Simulation summary

## hexagonal ReSSe [#186]
PBE+D3(BJ) results
lattice parameter along the a axis: 3.134 angstrom
lattice parameter c: 12.62 angstrom
D$_{calc}$: 9.193 g cm⁻³
mean nearest-neighbour (NN) spacing: 2.437 angstrom

## SrNiSi2O6 [C2/c], on the lattice of CaNiSi2O6
DFT-PBEsol results
theoretical band gap: 1.49 eV

## tetragonal Sn$_2$Mn [#140], ε$_{biax}$ = -1.5% in the (100) plane
PET-OMat-S (machine-learned potential) results
average volume per atom: 18.9 Å³/atom
measured: unstrained Sn2Mn (I4/mcm): volume 19.94 Å³/atom (157 K, diffraction)

## ordered HfS$_{0.5}$Se$_{1.5}$, two-dimensional structure
DFT-PBEsol results
ionisation energy: 5.60 eV